Calculated properties

r²SCAN+SOC predicts that the (001) Sc8Ta surface (I4/mmm, tetragonal) (t_film = 4.5 Å) has a calculated VBM–CBM gap of 0.00 eV. PET-OMAD-S (machine-learned potential) predicts that Cs2KRbTe4Se2 (Cm) (remark: doubtful: it relaxed to a cell whose proportions differ from the given one's by over 8%) has an E_f of -0.71 eV per atom. r²SCAN+SOC gives Ir3Cu (P4/mmm) a DOS near EF (about ±0.4 eV) of 0.769 states/eV per atom. DFT (r2SCAN) gives the (110) SrCaAuAl surface (Amm2, orthorhombic) (t_film = 10.9 Å) a DOS near EF (about ±0.2 eV) of 0.745 states/eV per atom. TPSS gives Cr3Mo3Ge2 (R32, rhombohedral) (remark: doubtful: it includes the strain energy of another functional's geometry) an excess enthalpy over a mechanical mixture of Pm-3n Cr3Ge and Pm-3n Mo3Ge of 41.96 meV per atom. hybrid DFT (HSE06) gives a neutral Te interstitial in Cd4ZnSe4Te (Cm) (30-atom cell, from the pure elements) (remark: doubtful: it includes the strain energy of another functional's geometry) an E_f of 2.01 eV. revTPSS gives a substitutional Se impurity at the O site (SeO) in a sheet of Ge2O3 (1 out of 18) (remark: doubtful: it includes the strain energy of another functional's geometry) an energy of substitution of 3.03 eV. PET-OMat-S (machine-learned potential) predicts that Ti2TaSi6 (C222, orthorhombic) has an average volume per atom of 14.3 Å3/atom. vdW-DF-C09 predicts that the (11-20) MnFe2Co surface (P-6m2, hexagonal) (t_film = 4.9 Å) has a total magnetic moment per atom of 2.26 Bohr magnetons per atom. DFT (LDA) gives a substitutional Si impurity at the P site (SiP) (next to 4 Ga) in InGa2P2Sb (Imm2, orthorhombic) (1 out of 10) (remark: doubtful: it includes the strain energy of another functional's geometry) an energy of substitution of 0.87 eV. rVV10 gives a neutral S vacancy defect (VS) (site 2 of 2) in In5GaSe4S2 (P3m1, trigonal) (36-atom supercell, elemental reference states) an E_f of 2.50 eV. r²SCAN+SOC predicts that a neutral Zr antisite on the In site (ZrIn) (site 1 of 2) in ordered Zr3In0.75Ga0.25 (P4/mmm, tetragonal) (32-atom host supercell) has a DOS near EF (about ±0.4 eV) of 0.951 states/eV per atom. DFT (PBEsol) predicts that the (110) RhPd8 surface (I4/mmm, tetragonal) (t_film = 11.6 Å) has a surface energy γ of 1.91 J/m^2. DFT (PBEsol) predicts that a substitutional Au impurity at the Cu site (AuCu) (site 2 of 2) in BaCu3O4 (Cmmm, orthorhombic) (1 out of 12) has an energy of substitution of 1.54 eV. v2-sregTM predicts that a substitutional Pd impurity at the Pt site (PdPt) in MgPt2Zn2Ga2 (R-3m, rhombohedral) (1 out of 8) has a DOS near EF (about ±0.4 eV) of 0.264 states/eV per atom. DFT (r2SCAN) gives a substitutional Fe impurity at the In site (FeIn) in L12 Pt3In (1 out of 8) (remark: doubtful) a total spin magnetic moment of the cell of 5.418 Bohr magnetons. HSEsol gives a neutral Si antisite on the Sb site (SiSb) in Zr6SiSb2 (P31m, trigonal) (27-atom host supercell) (remark: doubtful: the average over energy may be far from the value at the Fermi level itself, and can even change the other way) a DOS near EF (about ±0.4 eV) of 0.305 states/eV per atom. Experimentally, NaCl (Fm-3m) has a volume of 22.43 Å³/atom (diffraction). DFT (LDA) predicts that NaCl has an average volume per atom of 20.7 Å3/atom. PET-MAD-S 1.6+D3(BJ) (machine-learned potential) gives the (10-10) Ga6P5As surface (P31m, trigonal) (t_film = 17.4 Å) a surface energy γ of 0.94 J/m^2. AM05 gives the (11-20) FeCoPt surface (P-6m2, hexagonal) (t_film = 10.2 Å) a DOS near EF (about ±0.2 eV) of 0.790 states/eV per atom, a spin polarization P close to the Fermi level of -62.55 % and a largest atomic spin magnetic moment of 3.018 Bohr magnetons. hybrid DFT (HSE06) predicts that the (100) ordered InCl0.6I0.4 surface (C2/m, monoclinic) (t_film = 12.7 Å) has a surface energy γ of 0.00 J/m^2. PET-MAD-S 1.6 (machine-learned potential) predicts that Sc3RuGa2Zn3 (P-62m, hexagonal) has an E_f of -0.51 eV per atom. DFT (r2SCAN) predicts that La11ZrZn12Sn12 (P-31m, trigonal) has a DOS near EF (about ±0.4 eV) of 0.312 states/eV per atom. SCAN+rVV10 predicts that a neutral Zr-on-Bi antisite in Zr6TiBi2 (P31m) (27-atom cell, from the pure elements) (remark: doubtful: it includes the strain energy of another functional's geometry) has an E_f of 2.65 eV.